{"compound": "Ta2O5", "space_group": "Cmmm", "system": "(110) surface, 7.3 Å film", "method": "HSE06@PBE", "calculated smallest direct gap [eV]": 5.415, "lab value": "bulk Ta2O5 (Amm2): band gap = 4.0 eV (powder, diffuse reflectance)"}
{"compound": "Mg2Pb3S6Sn", "space_group": "P3m1", "method": "HSE06", "calculated widest gap near the Fermi level [eV]": 0.514, "calculated gap between filled and empty levels [eV]": 0.514}
{"compound": "I4LaSr", "space_group": "C2/c", "system": "(001) facet, 6.2 Å film", "method": "PBE", "ionization energy [eV]": 2.96}
{"compound": "NbW", "system": "thin film exposing the (100) face, about 10 Å thick", "method": "PBE", "calculated band gap [eV]": 0.00}
{"compound": "FLi", "system": "(110) facet, 15.6 Å film", "method": "HSE06@PBE", "calculated band gap [eV]": 8.08, "lab value": "bulk FLi (Fm-3m): band gap = 13.7 eV (single crystal, optical absorption)"}
{"compound": "InS2Tl-II", "system": "(11-20) facet, 5.8 Å film", "method": "HSE06@PBE", "calculated smallest direct gap [eV]": 1.603, "lab value": "bulk InS2Tl (monoclinic layered, C2/c): smallest direct gap = 2.28 eV (300 K, optical measurements)"}
{"compound": "B2 ClK", "space_group": "Pm-3m", "method": "LDA", "remark": "doubtful: it includes the strain energy of another functional's geometry", "formation energy [eV per atom]": -2.08, "lab value": "ClK (sylvite, Fm-3m): formation enthalpy = -436.7 kJ/mol, or -2.263 eV/atom (298 K)"}
{"compound": "Si4TaTi", "space_group": "C2/m", "method": "MACE-MPA-0 (machine-learned potential)", "formation energy [eV per atom]": -0.47}
{"compound": "Ge4HfO16Si2Sn", "space_group": "Cm", "method": "MACE-MPA-0 (machine-learned potential)", "volume [Å³ per atom]": 10.0}
{"compound": "CN2Nb6", "space_group": "P-3m1", "system": "neutral carbon self-interstitial (C(i)), 36-atom cell", "method": "r2SCAN", "density of states within about 0.4 eV of the Fermi level [states/eV per atom]": 0.400}
{"compound": "orthorhombic PtSi", "system": "(001) facet, 11.8 Å film", "method": "PW91", "density of states within about 0.2 eV of the Fermi level [states/eV per atom]": 0.279}
{"compound": "MgY2", "space_group": "R32", "method": "PET-MAD-S 1.6 (machine-learned potential)", "volume [Å³ per atom]": 30.1}
{"compound": "CdGa2", "space_group": "P-3m1", "system": "Zn substituting for Ga, 1 in 18", "method": "vdW-DF", "remark": "doubtful: it includes the strain energy of another functional's geometry", "substitution energy [eV]": 0.19}
{"compound": "BiPb", "space_group": "P4/mmm", "method": "PBE", "lattice constant a [Å]": 3.537, "lattice constant c [Å]": 5.148, "density [g/cm³]": 10.73, "mean distance to the nearest neighbour [Å]": 3.537, "shortest distance between two atoms [Å]": 3.537}
{"compound": "α-SiZr", "space_group": "Pnma", "method": "PET-OMAD-S (machine-learned potential)", "volume [Å³ per atom]": 17.3, "lab value": "volume = 17.41 Å³/atom (diffraction)"}
{"compound": "In2PSb", "space_group": "P3m1", "method": "PBE", "lattice constant a [Å]": 4.441, "lattice constant c [Å]": 7.330}
{"compound": "zincblende MgO", "system": "(110) facet, 8.0 Å film", "method": "HSE06@PBE", "calculated band gap [eV]": 4.49, "lab value": "bulk MgO (magnesia, Fm-3m): band gap = 7.8 eV"}
{"compound": "Al4Li9", "space_group": "P-1", "system": "substitutional mercury on the aluminum site (Hg(Al)) (site 1 of 2), 1 in 8", "method": "r2SCAN", "density of states within about 0.4 eV of the Fermi level [states/eV per atom]": 0.264}
{"compound": "L10 FeNi", "space_group": "P4/mmm", "system": "(101) facet, 12.3 Å film", "method": "PBEsol", "remark": "doubtful: it includes the strain energy of another functional's geometry", "surface energy [J/m²]": 2.77}
{"compound": "Mo3TlSe3", "space_group": "P63/m", "method": "PBEsol", "lattice constant a [Å]": 8.895, "lattice constant c [Å]": 4.473, "density [g/cm³]": 7.900, "mean distance to the nearest neighbour [Å]": 2.709, "shortest distance between two atoms [Å]": 2.597, "lab value": "a = 8.918, c = 4.482 Å (Tl2Mo6Se6 type, single crystal, X-ray diffraction)"}
{"compound": "hawleyite (CdS)", "system": "(110) facet, 14.5 Å film", "method": "PBE", "calculated smallest direct gap [eV]": 1.414, "lab value": "bulk CdS (cubic, F-43m): band gap = 2.48 eV"}
{"compound": "AsCo2P", "space_group": "Pmn21", "system": "(010) facet, 5.2 Å film", "method": "PBE", "work function [eV]": 4.57}
{"compound": "I8Pb3Sn", "space_group": "P-3m1", "method": "LDA", "electron effective mass [electron masses]": 0.28}
{"compound": "S2Sn", "space_group": "Pa-3", "system": "(110) facet, 6.8 Å film", "method": "PBE", "ionization energy [eV]": 5.30, "lab value": "S2Sn (P-3m1): ionisation energy = 6.44 eV (single crystal, 300 K, slight surface contamination, possible band bending, XPS)"}